HSEsol run on V2Sn (I4/mmm) finished: volume per atom = 15.0 A^3/atom
PET-OMat-S (machine-learned potential) run on Y6AlGaN2 (Fm-3m), +6.75% shear strain between [110] and [001] (remark: without LO-TO splitting) finished: highest Γ-point phonon frequency = 428 cm-1
mTASK run on B4NP2As (Pm, #6) (remark: doubtful) finished: electron band mass = 0.46 m_e
SevenNet-0+D3(BJ) (machine-learned potential) run on SnAl2Si3O11 (P1, #1) finished: heat of formation = -2.63 eV per atom
r²SCAN+SOC run on TiBa2LiO6 (Fm-3m, #225) finished: total magnetic moment per atom = 0.30 μB per atom
r2SCAN run on TaRbSCl4 (C2, #5) finished: heat of formation = -1.72 eV per atom
PBEsol run on Hg2CdS3 (Cmc21, #36) finished: heat of formation = -0.34 eV per atom
HSE06 run on WV (Cmmm, #65), keeping the TaW lattice finished: electronic density of states near the Fermi level (within about 0.2 eV) = 0.842 states/eV per atom, avg. Fermi velocity v_F = 5.020 10⁵ m/s
PET-OMat-S (machine-learned potential) run on PdAl (Pmmn), on the lattice of NiAl (remark: without LO-TO splitting) finished: highest Γ-point phonon frequency = 427 cm-1
PBEsol run on AgCoTe4 (P2/m, #10), at 0.5 gigapascals (remark: without LO-TO splitting) finished: highest Γ-point phonon frequency = 245 cm-1
PET-MAD-S 1.6 (machine-learned potential) run on AgPdSc (Cmcm, #63) finished: min. optical phonon freq. at Γ (imag. as negative) = 61.14 cm-1
SCAN+rVV10 run on MnCo (Pm-3m, #221) finished: electronic density of states near the Fermi level (within about 0.2 eV) = 0.777 states/eV per atom, avg. Fermi velocity v_F = 3.605 10⁵ m/s, spin polarization P close to the Fermi level = 76.16 %, largest local spin magnetic moment μ_spin = 3.047 μB
HSE06 run on PdY2Ge (Amm2, #38) finished: heat of formation = -1.06 eV per atom
DD-r²SCANH run on Al3InAs4 (P-43m, #215) finished: computed smallest valence-to-conduction band gap at the same k-point = 2.312 eV
PBEsol run on Al2Co3V (P4/mmm, #123) finished: electronic density of states near the Fermi level (within about 0.2 eV) = 0.732 states/eV per atom, spin polarization P close to the Fermi level = 65.82 %, modulus of rigidity (Hill average) = 89.97 GPa, VRH Young's modulus = 234.3 GPa, elastic stiffness constant C11 = 252.9 GPa, elastic stiffness constant C12 = 159.9 GPa
r2SCAN run on Zn2HgMg2Te5 (R3m, #160) finished: min. optical phonon freq. at Γ (imag. as negative) = 19.51 cm-1
LDA run on Zr4SeS (C2/m, #12) finished: computed E_gap = 0.00 eV
PET-OMat-S (machine-learned potential) run on Mg2SSe (I-42d, #122) finished: heat of formation = -1.33 eV per atom
r2SCAN run on CsRbCdZrO4 (I-4) finished: electron band mass = 0.51 m_e
PBEsol run on CsSbI6 (R-3m, #166) finished: bulk modulus B = 16 GPa
r²SCAN+SOC run on Lu2Ba3O7 (I4/mmm, #139), at 6 gigapascals finished: volume per atom = 15.8 A^3/atom
optPBE-vdW run on As3P (P-3m1, #164) finished: heat of formation = 0.03 eV per atom
HSE06 run on Sr2NiP (Amm2) (remark: doubtful: it includes the strain energy of another functional's geometry) finished: heat of formation = -0.63 eV per atom
PET-OMAD-S (machine-learned potential) run on Cd5SSeTe3 (R3m, #160), under uniaxial strain of +1.6% in the [0001] direction, other dimensions fixed finished: E(ε) − E(0) = 1.834 meV/atom, longitudinal stress in uniaxial tension (+) or compression (−) = 1.176 GPa
PBEsol run on Li2RbSbBr6 (R-3, #148) (remark: doubtful) finished: harmonic mean of the directional hole effective masses = 2.343 m_e
HSE06 run on Pb3Mg2S5 (R-3m, #166), uniaxial [1-100] strain of +1% finished: computed E_gap = 0.77 eV
HISS run on NiTaSi (F-43m, #216), +2% equibiaxial strain in (001) finished: min. optical phonon freq. at Γ (imag. as negative) = 232.7 cm-1
CHGNet 0.3.0 (machine-learned potential) run on Ag3PS4 (Pmn21, #31), (001) biaxial strain, ε_∥ = +1.5%, ε_⊥ = 0 (remark: without LO-TO splitting) finished: highest Γ-point phonon frequency = 380 cm-1
r2SCAN run on RuSn2 (I4/mcm), -1% biaxial strain in the (110) plane finished: unit-cell edge length a = 6.373 angstrom, lattice parameter c = 5.709 angstrom, ρ = 9.698 g/cm³, mean nearest-neighbour distance = 2.776 angstrom, minimum first-shell coordination distance d_min of Sn = 2.768 angstrom, longest Sn–X distance (X = first-shell neighbor) = 3.530 angstrom; vs measured: unstrained RuSn2 (I4/mcm): a = 6.389, c = 5.693 Å (diffraction)
vdW-DF2 run on MoRh2Zn (P4/mmm) finished: heat of formation = -0.28 eV per atom
TASK run on Cs2NaInBr4 (P2/m) finished: computed smallest valence-to-conduction band gap at the same k-point = 4.648 eV
r²SCAN+rVV10 run on HfMo2O8 (P-3m1), -3.6% biaxial strain in the (0001) plane finished: volume per atom = 15.6 A^3/atom